Simulation summary

Cs₃Zr₂Cl₉ [#12], spin polarization neglected
functional: r2SCAN+rVV10
enthalpy of formation: -2.31 eV/atom

NaYF₄ [#31]
functional: PBE
enthalpy of formation: -3.67 eV/atom
measured: NaYF4 (alloy, P-6): formation enthalpy -2311 kJ/mol, or -3.992 eV/atom (298 K, oxide melt solution calorimetry)

Pb₃SnO₂F₄ [#11]
functional: PBE
enthalpy of formation: -1.87 eV/atom

U₃PtP₃ [#160]
functional: r2SCAN
enthalpy of formation: -1.23 eV/atom

AlBO3 [P6322]
functional: r2SCAN
enthalpy of formation: -2.86 eV/atom

NiBi2 [Pbcm]
functional: r2SCAN+rVV10
enthalpy of formation: 0.04 eV/atom

Ca3Pt2Au2 [R3]
functional: r2SCAN
enthalpy of formation: -0.86 eV/atom

Tl₂PtI₆ [#14]
functional: r2SCAN+rVV10
enthalpy of formation: -0.45 eV/atom

Tl₄Bi₃Cu₃O₈ [#1]
functional: r2SCAN+rVV10
enthalpy of formation: -0.81 eV/atom

LiSrVO₄ [#9]
functional: r2SCAN+rVV10
enthalpy of formation: -2.92 eV/atom

Na₂AgSb [#63]
functional: r2SCAN+rVV10
enthalpy of formation: -0.43 eV/atom

DyNiSn [Pnma]
functional: r2SCAN
enthalpy of formation: -0.71 eV/atom